Simulation summary

## Ni31Si12 [P321]
DFT-PBEsol results
volume: 11 Å3/atom
experiment: volume 11.01 Å³/atom (diffraction)

## Na2W2O7 [Cmce]
HSE06+D3 results
remark: D3 may have made this false
formation energy per atom: -2.1 eV/atom
experiment: formation enthalpy -2485 kJ/mol

## CsCl-type TiFe
PBE0 results
μ_spin(Ti): 1.36 μ_B
μ_spin(Fe): 2.74 μ_B

## fcc Ca [Fm-3m]
DFT-PBE results
isotropic modulus of rigidity: 8.08 GPa
Young's modulus (isotropic average): 20.9 GPa
aggregate Poisson's ratio: 0.296
elastic stiffness constant C11: 22.3 GPa
elastic stiffness constant C12: 14.5 GPa
elastic stiffness constant C13: 14.5 GPa
experiment: shear modulus 7.85 GPa (348 K), Young's modulus 20 GPa (fcc), Poisson's ratio 0.31 (fcc, polycrystal), C11 22.8 GPa (single crystal), C12 18.2 GPa